First-principles data

AlPN2 (P-6m2) by PBE+D3(BJ) -> bulk modulus B 101 GPa
rutile GeO2 (P42/mnm) by DFT (PBE) -> bulk modulus B 203 GPa [observed: bulk modulus = 265 GPa (rutile type, K' fixed at 4, high-pressure X-ray diffraction)]
Zn4SSe2Te (Ama2) by Stillinger-Weber (force field) -> bulk modulus B 75 GPa
Pd6GeSi2 (P-6) by MACE-MPA-0 (machine-learned potential) -> bulk modulus B 161 GPa
In2GaSb3 (Imm2) by DFT (PBE) -> bulk modulus B 39 GPa
L12 AuCu3 (Pm-3m), constrained to the PdCu3 lattice by DFT (PBE) -> bulk modulus B 180 GPa [observed: unstrained AuCu3 (Pm-3m): bulk modulus = 152 GPa]
rock-salt sodium bromide by PET-MAD-S 1.6 (machine-learned potential) -> bulk modulus B 22 GPa [observed: bulk modulus = 19.9 GPa (298 K)]
YScGaN3 (P3m1) by PET-OMAD-S (machine-learned potential) -> bulk modulus B 187 GPa